Simulation summary

We ran M06-SX on hexagonal Ni2In (P63/mmc) and found that its density of states within about 0.2 eV of the Fermi level is 0.317 states/eV per atom. We ran MACE-MPA-0 (machine-learned potential) on Ba2Ir2Al7Sn (P2/m) and found that its volume is 22.4 Å³ per atom. When Pb5BeS3Se3 (P3m1) is calculated with r2SCAN, the mean electron effective mass is 0.57 electron masses. When TiPt2S2Se4 (P-3m1) (biaxially strained by -2% in the (0001) plane) is calculated with vdW-DF-cx, the volume is 20.5 Å³ per atom. We ran PBEsol+DMFT on ScHf2Fe9 (R-3m) (-1.5% [0001] uniaxial strain) and found that its calculated band gap is 0.00 eV. When Pb2HgSnTeSe3 (Pm) (at 1.5 GPa) is calculated with r2SCAN, the volume is 28.2 Å³ per atom. When CrHfF6 (I4/mmm) is calculated with PBEsol, the formation energy is -3.19 eV per atom. We ran PBEsol on Cu2HgGeS4 (Fmm2) and found that its volume is 19.5 Å³ per atom. Experiment gives Cu2HgGeS4 (I-42m) a volume of 19.84 Å³/atom (diffraction).